Computed values

compound  symmetry  case  observed  theory  remark  result
Au2CdGeS4  I-42m  -  -  hybrid DFT (HSE06)  -  theoretical lowest direct bandgap 0.621 eV; hole effective mass mh* harmonically averaged over directions 0.232 m₀
orthorhombic Co6HfTiNbSi6  Fmm2, orthorhombic  -  -  DFT (PBEsol)  -  electronic density of states near the Fermi level (within about 0.4 eV) 0.579 states/eV per atom
tetragonal Ru3Mo4  I4/mmm, tetragonal  in the W3Mo4 lattice  -  hybrid DFT (HSE06)  -  theoretical energy gap 0.00 eV
orthorhombic Ga2SeTe2  Imm2, orthorhombic  ε_[100] = +0.75%, uniaxial  -  DFT (PBEsol)  -  strain energy 0.281 meV per atom; uniaxial stress (tension positive) 0.470 GPa
monoclinic C4HClN2S2  P21/c, monoclinic  under 0.5 GPa pressure  -  PBEsol+D3(BJ)  -  theoretical lowest direct bandgap 1.532 eV
orthorhombic MoRu3Ni2  Amm2, orthorhombic  ε_[100] = +1%, uniaxial  -  DFT (r2SCAN)  -  unit-cell edge length a 4.285 Å; unit-cell parameter b 2.671 Å; c lattice constant 13.64 Å; density 10.99 g/cm³; mean distance to the closest neighbouring atom 2.588 Å; shortest Mo–neighbor distance in the first coordination shell 2.560 Å
cubic Fe  Fm-3m, cubic  ε_[111] = +0.5%, uniaxial  -  PET-OMat-S (machine-learned potential)  -  strain energy 0.203 meV per atom; uniaxial stress (tension positive) 1.085 GPa
monoclinic AuSe  C2/c, monoclinic  -  AuSe (C2/m): volume 23.11 Å³/atom (diffraction)  AM05  -  V/N 22.1 Å³/atom
tetragonal YNbO4  I41/a, tetragonal  -  -  hybrid DFT (HSE06)  -  energy at which optical absorption first reaches 10 per micrometre 5.841 eV; 589 nm reflectivity 12.71 %; RI at 589 nm 2.108; imaginary part of the refractive index at 589 nm 0.000; RI at 193 nm 2.961; imaginary part of the refractive index at 193 nm 0.823
trigonal RaAs2O6  P-31m, trigonal  ε_[1-100] = +0.8%, uniaxial  -  B1WC  -  theoretical lowest direct bandgap 5.244 eV
trigonal HfV2C2  P3m1, trigonal  in the HfTi2C2 lattice  -  DFT (r2SCAN)  -  electronic density of states near the Fermi level (within about 0.2 eV) 0.557 states/eV per atom; spin polarization near the Fermi level 34.47 %; largest local spin magnetic moment μ_spin 1.306 Bohr magnetons
Na3TeF  Pm-3m  -  -  hybrid DFT (HSE06)  -  conduction-band effective mass 0.25 m₀
TaNi2  Cmmm  -  -  DFT (PBEsol)  -  electronic density of states near the Fermi level (within about 0.2 eV) 1.189 states/eV per atom
tetragonal CdAs2  I4122, tetragonal  under biaxial strain of -1% in the (110) plane  -  hybrid DFT (HSE06)  -  energy at which optical absorption first reaches 10 per micrometre 2.243 eV; 589 nm reflectivity 36.78 %; RI at 589 nm 4.056; imaginary part of the refractive index at 589 nm 0.318; RI at 193 nm 1.474; imaginary part of the refractive index at 193 nm 2.337
rhombohedral La4ZnAg2Ga  R-3m, rhombohedral  -  -  v2-sregTM  -  electronic density of states near the Fermi level (within about 0.2 eV) 1.183 states/eV per atom
monoclinic Ce3Co2Zn2  C2/m, monoclinic  under 9 GPa pressure  -  SOGGA  -  theoretical energy gap 0.00 eV
Bi3Sb2S2  C2/m  -  -  DFT (PBEsol)  -  electronic density of states near the Fermi level (within about 0.2 eV) 0.323 states/eV per atom
Cs2LiCrF6  P-3m1  -  -  PBE0-1/3  -  theoretical energy gap 8.27 eV
cubic Ir7Sn  Fm-3m, cubic  -  -  rMS-RPBEl  -  V/N 14.6 Å³/atom
orthorhombic BaCd2Pd  Cmcm, orthorhombic  in the BaMg2Pd lattice  -  DFT (PBEsol)  doubtful: the k-mesh, or the interpolation on it, may be too coarse  electronic density of states near the Fermi level (within about 0.2 eV) 0.480 states/eV per atom
tetragonal LaRuC2  P41, tetragonal  -  -  DFT (r2SCAN)  -  V/N 15.0 Å³/atom
Zn3GeO  Pm-3m  -  -  hybrid DFT (HSE06)  -  V/N 14.6 Å³/atom
tetragonal ordered Mg0.5Zn0.5O  I-42d, tetragonal  -  -  DFT (PBEsol)  -  unit-cell edge length a 4.542 Å; c lattice constant 9.192 Å; density 4.262 g/cm³; mean distance to the closest neighbouring atom 1.971 Å; shortest O–neighbor distance in the first coordination shell 1.968 Å; longest center-to-vertex distance in the O coordination polyhedron 1.981 Å
C2H6Zn  P21/c  at 0.5 GPa  -  DFT (LDA)  doubtful  hole effective mass mh* harmonically averaged over directions 1.826 m₀
orthorhombic CdP2  -  under 1 GPa pressure  CdP2 (P43212) at ambient pressure: band gap 2.02 eV (single crystal, 293 K)  Hartree-Fock  -  theoretical lowest direct bandgap 8.025 eV
monoclinic Li2MgY3S6  C2/m, monoclinic  -  -  vdW-DF-cx  -  E_f -2.08 eV atom⁻¹
hexagonal ordered Hf2Te0.5S0.5  P-6m2, hexagonal  P-6m2-ordered, unlike-pair fraction 50%  -  r2SCAN-L  doubtful: it includes the strain energy of another functional's geometry  E − E(P-6m2 order, 0% unlike pairs) 41.98 meV per atom
HfTi3Si2C6  P3m1  +2.4% uniaxial strain along [11-20]  -  hybrid DFT (HSE06)  -  theoretical energy gap 1.45 eV
tetragonal Sr2Co4CuSb3  P-4m2, tetragonal  in the Sr2Rh4CuSb3 lattice  -  DFT (r2SCAN)  -  theoretical energy gap 0.00 eV
B1 YSe  -  ε_[001] = +1.6%, uniaxial  unstrained YSe (Fm-3m): volume 23.76 Å³/atom (diffraction)  SOGGA  -  V/N 23.1 Å³/atom
tetragonal Pb4CdS4Te  I4/m, tetragonal  ε = +1% along [100], all other strain components zero  -  hybrid DFT (HSE06)  -  theoretical lowest direct bandgap 1.542 eV; strain energy 0.626 meV per atom; uniaxial stress (tension positive) 0.830 GPa
monoclinic La2Zr2O7  C2/m, monoclinic  under biaxial strain of +3% in the (001) plane  unstrained La2Zr2O7 (Fd-3m): volume 14.35 Å³/atom (diffraction)  DFT (PBEsol)  -  V/N 18.2 Å³/atom